DFT results

intermetallic Ir$_{3}$PtGa$_{4}$ (space group P4/mmm)
functional: DFT (PBEsol)
remark: without LO-TO splitting
top optical phonon: 251 cm-1

GeSi$_{2}$Sn$_{2}$ (space group R$\bar{3}$m)
functional: DFT-LDA
energy of formation: 0.1 eV/atom

Co$_{2}$FeRuSc$_{2}$Zr$_{2}$ (space group I4mm)
functional: r2SCAN meta-GGA
lattice constant a: 4.492 Å
lattice constant c: 12.55 Å
density: 7.174 g/cm³
mean distance to the nearest neighbour: 2.724 Å
shortest distance from Sc to its first shell of neighbours: 2.748 Å
longest distance from Sc to its first shell of neighbours: 3.176 Å

barium hexafluorosilicate (space group R$\bar{3}$m), uniaxial [0001] strain of +1%
functional: r2SCAN meta-GGA
volume: 13 Å³/atom
lab value: unstrained BaSiF6 (R-3m): volume 13.08 Å³/atom (diffraction)

BGa$_{2}$N$_{2}$P (space group Imm2)
functional: PET-MAD-S 1.6+D3(BJ) (machine-learned potential)
volume: 11 Å³/atom

Al$_{2}$As$_{3}$Ga$_{2}$Sb (space group R3m)
functional: DFT-LDA
volume: 24 Å³/atom

magnesium cadmium zinc sulfide (MgCdZnS$_{3}$) (space group Cm)
functional: DFT (PBEsol)
remark: without LO-TO splitting
top optical phonon: 349 cm-1

Ba$_{2}$F$_{2}$Se (space group I4/mmm)
functional: DFT-LDA
lowest optical phonon at the zone centre (negative if imaginary): 79.97 cm⁻¹

α-cristobalite GeO2 (space group P41212)
functional: PET-OMat-S (machine-learned potential)
volume: 16 Å³/atom
lab value: GeO2 (P42/mnm): volume 9.20 Å³/atom (diffraction)

calcium palladium gallium germanide (CaPdGaGe) (space group R3m)
functional: HSE06 hybrid DFT
density of states within about 0.2 eV of the Fermi level: 0.373 states/eV per atom
mean Fermi velocity: 6.975 10⁵ m/s

BN$_{4}$PSi (space group R3)
functional: TM
hole mass (harmonic mean over directions): 1.160 m_e

lithium niobite (space group P6$_{3}$/mmc)
functional: DFT-LDA
energy of formation: -2.8 eV/atom

mercury tin arsenide (HgSnAs$_{2}$) (space group I$\bar{4}$2d)
functional: r2SCAN+rVV10
volume: 28 Å³/atom

rubidium cadmium chloride (space group P6$_{3}$/mmc), +1.5% (10$\bar{1}$0) biaxial strain, out-of-plane dimension fixed
functional: ωB97X
calculated band gap: 9.6 eV

intermetallic In$_{2}$PdNi (space group P4/mmm), shear strain of +2.25% between the [001] and [100] directions
functional: HSE06 hybrid DFT
remark: without LO-TO splitting
top optical phonon: 190 cm-1

Ba4Cd (space group P-1)
functional: HISS
volume: 56 Å³/atom

Al$_{2}$As$_{4}$Ga$_{3}$Sb (space group Cm)
functional: HSE06 hybrid DFT
calculated smallest direct gap: 1.518 eV
hole mass (harmonic mean over directions): 0.190 m_e

STeTlY (space group R3m)
functional: PET-MAD-S 1.6 (machine-learned potential)
remark: without LO-TO splitting
top optical phonon: 216 cm-1

La$_{2}$Si$_{2}$Te (space group R$\bar{3}$m), keeping the La$_{2}$Ge$_{2}$Te lattice
functional: DFT (PBEsol)
resistivity times mean free path, ρλ (along c): 105.7 10⁻¹⁶ Ω m²

BeMg$_{4}$SSe$_{4}$ (space group R3m)
functional: PET-OMat-S (machine-learned potential)
remark: without LO-TO splitting
top optical phonon: 517 cm-1

infinite-layer CaFeO$_{2}$ (space group P4/mmm)
functional: MACE-MPA-0 (machine-learned potential)
lowest optical phonon at the zone centre (negative if imaginary): 17.93 cm⁻¹

gallium aluminum selenide (GaAlSe$_{3}$) (space group Cc)
functional: r2SCAN meta-GGA
static permittivity: 9

Na$_{2}$O$_{6}$TeTi (space group Fm$\bar{3}$m)
functional: r2SCAN meta-GGA
mean electron mass: 0.44 m_e

intermetallic PdRh$_{2}$Al$_{3}$ (space group P$\bar{3}$m1)
functional: DFT-LDA
energy of formation: -1.0 eV/atom